{"formula": "Th2Ge", "sg": "I4/mcm, #140", "xc": "r²SCAN", "E_form [eV atom⁻¹]": -0.64}
{"formula": "NaYTe2", "sg": "R3m, #160", "xc": "r²SCAN", "E_form [eV atom⁻¹]": -1.55}
{"formula": "stibnite Sb2S3", "sg": "Pnma", "xc": "r2SCAN+rVV10", "E_form [eV atom⁻¹]": -0.32, "measured": "formation enthalpy -151.7 kJ/mol (298 K, EMF of concentration cells)"}
{"formula": "EuGe", "sg": "Pnma, #62", "xc": "GGA-PBE", "E_form [eV atom⁻¹]": -0.74}
{"formula": "ZrTi2Ru", "sg": "P4/nmm, #129", "xc": "r²SCAN", "E_form [eV atom⁻¹]": -0.39}
{"formula": "Lu2Ni2Pb", "sg": "P4/mbm, #127", "case": "without spin polarization", "xc": "r²SCAN", "E_form [eV atom⁻¹]": -0.48}
{"formula": "YIr3Ga2", "sg": "P6/mmm", "xc": "r²SCAN", "E_form [eV atom⁻¹]": -0.71}
{"formula": "La2MnN3", "sg": "Immm, #71", "xc": "HSE", "E_form [eV atom⁻¹]": -1.08}
{"formula": "V2F9", "sg": "R-3, #148", "xc": "r2SCAN+U", "E_form [eV atom⁻¹]": -2.80}
{"formula": "Na2CuNiO4", "sg": "P2/m, #10", "xc": "r2SCAN+U", "E_form [eV atom⁻¹]": -1.25}
{"formula": "CuMn2SbO6", "sg": "R3", "xc": "r²SCAN", "E_form [eV atom⁻¹]": -1.59}
{"formula": "NiZnAs", "sg": "F-43m", "xc": "r²SCAN", "E_form [eV atom⁻¹]": -0.26}
{"formula": "FePdF5", "sg": "C2/c, #15", "xc": "r2SCAN+U", "E_form [eV atom⁻¹]": -2.07}
{"formula": "Ba2Ca3AuSb3", "sg": "P63/mcm, #193", "case": "without spin polarization", "xc": "r²SCAN", "E_form [eV atom⁻¹]": -1.15}
{"formula": "KZnAs", "sg": "P63/mmc, #194", "xc": "r2SCANh", "E_form [eV atom⁻¹]": -0.62}
{"formula": "Rb2CuTi2F12", "sg": "C2/m, #12", "xc": "r2SCAN+U", "E_form [eV atom⁻¹]": -3.22}